Ni$_2$Fe$_3$ in #53 by r²SCAN -> occupation n_3d per Fe atom 6.7, Fe 3d-band center vs. E$_F$ (occupied states) -2.84 eV, occupation n_3d per Ni atom 8.8, Ni 3d-band center vs. E$_F$ (occupied states) -2.41 eV
Ni$_2$Y$_5$Ge in #140 by r²SCAN -> formation energy -0.46 eV/atom
CeAg2CsBr6 in R3 by HSE06 -> magnitude of the largest Ce magnetic moment within atomic spheres 0.99 μB
CuLaRaS$_3$ in #63 by r²SCAN+rVV10 -> computed minimum vertical gap between the valence and conduction bands 1.79 eV, computed band-gap energy (incl. SOC) 1.63 eV
NbFr$_2$OCl$_5$ in #107 by r²SCAN+rVV10 shifted to the HSE06 gap -> absorption threshold for vertical transitions at α = 1 μm⁻¹ 3.63 eV, computed blueshift of the absorption onset from the bandgap 0.28 eV, absorption threshold for vertical transitions at α = 10 μm⁻¹ 4.24 eV, direct optical absorption coefficient α at λ = 589 nm 0.00 per μm, ideal solar conversion efficiency of a 0.5 micron thick PV cell without phonon-assisted absorption 0.6 %
Ag$_3$PtSc$_4$ in #123 by r²SCAN -> bulk resistivity times mean free path along the axis where the product is largest 11.9 ×10⁻¹⁶ Ω m²
ZnPt$_3$Y$_2$Ge$_4$ in #115 by r²SCAN -> bulk modulus 132 GPa
C$_8$H$_6$CdCl$_2$N$_4$ in #63 by r²SCAN+rVV10 shifted to the HSE06 gap -> absorption threshold for vertical transitions at α = 1 μm⁻¹ 3.57 eV, computed blueshift of the absorption onset from the bandgap 0.36 eV, absorption threshold for vertical transitions at α = 10 μm⁻¹ 4.79 eV, direct optical absorption coefficient α at λ = 589 nm 0.00 per μm, ideal solar conversion efficiency of a 0.5 micron thick PV cell without phonon-assisted absorption 1.1 %
KBeScS3 in Cmcm by r²SCAN -> valence-band separation E$_{v1}$ − E$_{v2}$ 0.09 eV
VUSe$_3$ in #62 by r²SCAN -> magnetic moment per atom 1.00 Bohr magnetons per atom
Mo$_8$W$_3$Nb in #65 by r²SCAN -> occupation n_4d per Nb atom 4.1, Nb 4d-band center vs. E$_F$ (occupied states) -2.64 eV, occupation n_5d per W atom 4.9, W 5d-band center vs. E$_F$ (occupied states) -3.12 eV, occupation n_4d per Mo atom 5.2, Mo 4d-band center vs. E$_F$ (occupied states) -2.87 eV
PtCa$_3$O$_6$ in #148 by r²SCAN -> principal component of the electric field gradient at the calcium site -1.86 ×10²¹ V/m², (V$_{xx}$ − V$_{yy}$)/V$_{zz}$ at the Ca site 0.26, modulus of the calcium nuclear quadrupole coupling e²Qq/h 1.84 MHz, highest Ca NQR frequency 0.391 MHz
C$_9$H$_6$S$_2$ in #2 by r²SCAN+rVV10 -> mean atomic volume 11.2 A^3/atom [experimental value: volume 11.48 Å³/atom (90 K, diffraction)]
Bi$_2$Hf$_3$Te$_2$ in #12 by r²SCAN+rVV10 -> DOS at E$_F$ with SOC 0.70 per eV per atom
Co$_2$NiO$_6$ in #64 by r²SCAN+U+rVV10 (remark: elastically unstable) -> stiffness matrix element C$_{11}$ 366 GPa, stiffness matrix element C$_{12}$ 96.8 GPa, stiffness matrix element C$_{13}$ 26.2 GPa, stiffness matrix element C$_{22}$ 362 GPa, stiffness matrix element C$_{23}$ 10.9 GPa, stiffness matrix element C$_{33}$ 48.1 GPa
In$_8$FeLa$_2$ in #123 by r²SCAN -> occupation n_5d per La atom 2.5, La 5d-band center vs. E$_F$ (occupied states) -2.22 eV, occupation n_4f per La atom 0.1, La 4f-band center vs. E$_F$ (occupied states) -1.23 eV, occupation n_3d per Fe atom 6.7, Fe 3d-band center vs. E$_F$ (occupied states) -2.62 eV
Ca6Ga2O in P21/c by HSE06 -> magnitude of the largest Ga magnetic moment within atomic spheres 0.19 μB
C$_{18}$H$_{11}$N$_3$O$_2$ in #1 by r²SCAN+rVV10 shifted to the HSE06 gap -> zero-frequency electronic refractive index 2.06, optical dielectric constant 4.23, refractive index at a wavelength of 589 nm 3.07, long-wavelength birefringence 0.845, Δn(589 nm) 2.665, absorption threshold for vertical transitions at α = 1 μm⁻¹ 1.93 eV
K2SiTe3O12 in R-3m by r²SCAN -> electron effective mass for density of states calculations 0.34 m_e, electron effective density of states (Nc) at 300 K 5e+18 cm⁻³, energy separation between the two lowest conduction bands 3.62 eV, hole eff. mass 4.7 m_e, density-of-states mass m$_d$* for holes 9.0 m_e, valence-band effective DOS at 300 K 6.8e+20 cm⁻³
La3Au4In4 in Immm by r²SCAN -> DOS at E$_F$ with SOC 0.61 per eV per atom
SnFe$_3$Ti$_2$ in #194 by r²SCAN -> ⟨q$_{Bader}$⟩(Ti) 1.22 e, ⟨q$_{Bader}$⟩(Fe) -0.52 e, ⟨q$_{Bader}$⟩(Sn) -0.88 e
CrVB$_4$ in #191 by r²SCAN -> nearest-neighbour spacing d(B–B) 1.72 Å, minimum V–B interatomic distance 2.30 Å, minimum Cr–B interatomic distance 2.31 Å
Mn2GaO4 in P4122 by r²SCAN+U -> occupation n_3d per Mn atom 5.0, VBM-referenced center of mass of the occupied Mn 3d partial DOS -2.96 eV, occupation n_4s per Ga atom 0.5, VBM-referenced center of mass of the occupied Ga 4s partial DOS -6.67 eV, occupation n_4p per Ga atom 0.7, VBM-referenced center of mass of the occupied Ga 4p partial DOS -4.95 eV
InAuAg in #129 by r²SCAN -> real part of the relative permittivity at 633 nm -17, imaginary part of the dielectric function at 633 nm 9.9